Computed values

| Crystal | Symmetry | Theory | Incompressibility [GPa] | lab value |
|---|---|---|---|---|
| Be2SiC2 | P4_2/nmc | r2SCAN+rVV10 | 201 | - |
| MgSc2SnN4 | I4/mmm | r2SCAN | 194 | - |
| CaO2 | Pa-3 | r2SCAN+rVV10 | 104 | - |
| Pt3Cu4Be16Ge | P-43m | r2SCAN | 163 | - |
| cinnabar (HgS) | P3_121 | r2SCAN+rVV10 | 25 | bulk modulus = 19.4 GPa (powder, high-pressure X-ray diffraction to 20 GPa) |
| KNaCaY2ZrSb2SeCl2 | P4/nmm | LDA | 49 | - |
| ZnAl2SiN4 | Cm | r2SCAN | 213 | - |
| perovskite SmVO3 | - | r2SCAN+U | 193 | - |
| K2Ba3Ag18 | R-3m | r2SCAN+rVV10 | 41 | - |
| Th7Ge2S6 | Fm-3m | r2SCAN | 93 | - |
| BiInTeO6 | P312 | r2SCAN+rVV10 | 142 | - |
| VBO4 | I-4 | PBEsol | 17 | - |
| pyroxmangite (MnSiO3) | P-1 | r2SCAN+U | 99 | MnSiO3 (clinopyroxene P21/c): bulk modulus = 102 GPa |
| LiSr2Mg2AlN4 | P1 | r2SCAN | 100 | - |
| HoReB4 | Pbam | r2SCAN | 244 | - |
| MgCdTe2 | P-4m2 | r2SCAN+rVV10 | 40 | - |
| Li2CuAl | Pmmm | PBEsol | 59 | - |
| CaLa2Co2Si3O12 | I4_1/acd | r2SCAN+U | 152 | - |
| LaPS | Pnma | r2SCAN+rVV10 | 77 | - |
| Mn6Fe4Ge5Si | Cm | r2SCAN | 99 | - |
| Li3W2N5 | Cmc21 | r2SCAN+rVV10 | 71 | - |
| TlPbIn9Hf3(BO3)14 | R3 | r2SCAN | 126 | - |
| BiRh2O3F3 | P31m | r2SCAN+rVV10 | 96 | - |
| CsAcO2 | P4/nmm | r2SCAN+rVV10 | 39 | - |
| NaLiS | P4/nmm | r2SCAN | 38 | - |
| LiInSeS | C2/m | r2SCAN+rVV10 | 28 | - |
| Mg2FeRu3Os2Si8 | P-1 | r2SCAN+rVV10 | 201 | - |
| Be2B2O5 | C2/c | r2SCAN | 73 | - |
| CdSe2 | Pnnm | r2SCAN+rVV10 | 59 | - |
| Ta12TlGe3C6Se6 | P-62m | r2SCAN | 77 | - |
| Bi2O3 | P2/c | r2SCAN+D4 | 51 | Bi2O3 (alpha, monoclinic, P21/c): bulk modulus = 85.4 GPa (powder, 300 K, high-pressure synchrotron XRD) |
| KNi2CoO4 | Cmmm | r2SCAN+U+rVV10 | 184 | - |